Computed values

Calculations on tetragonal AlIn2P2As (space group I-4m2, tetragonal) (at 1 GPa) with DD-RSH-CAM yield a theoretical band gap of 1.69 eV.

As measured, unstrained CuYO2 (phase not stated) has an optical gap of 3.5 eV. With WC, we obtain for hexagonal delafossite CuYO2 (under biaxial strain of -0.8% in the (10-10) plane) a theoretical band gap of 2.69 eV.

With hybrid DFT (HSE06), we obtain for trigonal HgPbMg2Te4 (space group P3m1, trigonal) a theoretical band gap of 1.28 eV.

With v2-sregTM, we obtain for orthorhombic Al4NP3 (space group Amm2, orthorhombic) (+1.5% biaxial strain in (001), no Poisson relaxation) (remark: doubtful: so small a gap may close between the k-points) a theoretical band gap of 0.06 eV.

Calculations on tetragonal Zn3Hg2S4Se (space group I-4m2, tetragonal) with DFT (PBEsol) yield a theoretical band gap of 0.31 eV.

With DFT (r2SCAN), we obtain for Ge2S3Te (space group Pm) (on the lattice of Hf2S3Te) a theoretical band gap of 0.00 eV.

With rVV10, we obtain for Cu2TiCl6 (space group R3) (on the lattice of Cu2SnCl6) a theoretical band gap of 0.83 eV.

With evGW@r2SCAN, we obtain for rhombohedral GaBP2 (space group R3m, rhombohedral) (+3% biaxial strain in (0001), no Poisson relaxation) a theoretical band gap of 1.64 eV.

Calculations on orthorhombic AlPS4 (space group I222, orthorhombic) with rev-vdW-DF2 yield a theoretical band gap of 2.20 eV.

With hybrid DFT (HSE06), we obtain for orthorhombic AuRbO2 (space group Cmcm, orthorhombic) a theoretical band gap of 3.24 eV.

With PBEsol0, we obtain for KNaO6At2 (space group R3) a theoretical band gap of 3.15 eV.

With DFT (r2SCAN), we obtain for Ca6InGaO2 (space group Fm-3m) (at 4 GPa) a theoretical band gap of 0.00 eV.

Experiment gives MgSiN2 (wurtzite-type superstructure, orthorhombic, Pna21) a band gap of 5.6 eV (powder, X-ray absorption and emission spectroscopy). Calculations on chalcopyrite MgSiN2 (space group I-42d) with hybrid DFT (HSE06) yield a theoretical band gap of 4.75 eV.

Calculations on rhombohedral ZnCdMg2O4 (space group R-3m, rhombohedral) ([0001] axis strained uniaxially by +3%) with hybrid DFT (HSE06) yield a theoretical band gap of 3.20 eV.

With LDA (VWN), we obtain for tetragonal InPd2Au (space group I4/mmm, tetragonal) a theoretical band gap of 0.00 eV.

Calculations on Sn3S2Se4 (space group P3m1) (-0.5% uniaxial strain along [0001]) with r2SCAN+D3(BJ) yield a theoretical band gap of 0.96 eV.

With HSE12+SOC, we obtain for CsCl-type MgAu (+2.25% biaxial strain in (001), no Poisson relaxation) a theoretical band gap of 0.00 eV.

Calculations on rhombohedral CuO (space group R3m, rhombohedral) with hybrid DFT (HSE06) yield a theoretical band gap of 0.00 eV.

With r2SCANh, we obtain for SrScAgTe3 (space group Cmcm) a theoretical band gap of 1.22 eV.

Calculations on monoclinic Zr3S4Se2 (space group C2/m, monoclinic) (at the lattice parameters of Sn3S4Se2) with r2SCAN+D3(BJ) yield a theoretical band gap of 0.91 eV.

Calculations on RbMgH2F (space group P4/mmm) with DFT (r2SCAN) yield a theoretical band gap of 3.39 eV.

Calculations on CsAlF4 (space group P4/mmm) (on the lattice of RbAlF4) with DD-PBE0 yield a theoretical band gap of 12.74 eV.

Calculations on trigonal Ti2CN4 (space group P-3m1, trigonal) with vdW-DF yield a theoretical band gap of 0.91 eV.

When unstrained NiTa2 (C16, I4/mcm) is measured, the band gap is 0 eV (a metal, no gap). Calculations on CuAl2-type NiTa2 (space group I4/mcm, tetragonal) (at the lattice parameters of Ta2Si) with PBEsol+DMFT yield a theoretical band gap of 0.00 eV.

With DFT (LDA), we obtain for orthorhombic Al7Cu (space group Pmmm, orthorhombic) (at the lattice parameters of AgAl7) a theoretical band gap of 0.00 eV.

Calculations on tetragonal Sn3Fe4 (space group I4/mmm, tetragonal) with DFT (r2SCAN) yield a theoretical band gap of 0.00 eV.

With hybrid DFT (HSE06), we obtain for tetragonal ordered Ge0.25Si0.75 (space group I-42d, tetragonal) ([100] axis strained uniaxially by +3%) a theoretical band gap of 0.91 eV.

Calculations on orthorhombic In4PAsSb2 (space group Pmm2, orthorhombic) (at 1.5 GPa) with DFT (r2SCAN) yield a theoretical band gap of 0.18 eV.

With hybrid DFT (HSE06), we obtain for orthorhombic PdRb2F3Cl (space group Amm2, orthorhombic) (+6.75% shear, axes [001] and [010]) a theoretical band gap of 3.71 eV.

Calculations on Y2Ge2O7 (space group C2/m) (+2% biaxial strain in the (001) plane) with hybrid DFT (HSE06) yield a theoretical band gap of 5.78 eV.

Calculations on cubic SnCo2Sc (space group Fm-3m, cubic) (at 10 GPa) with HISS yield a theoretical band gap of 0.00 eV.

Calculations on tetragonal AlCuBaSi2 (space group I-4m2, tetragonal) ([001] axis strained uniaxially by +1.6%) with DFT (r2SCAN) yield a theoretical band gap of 0.00 eV.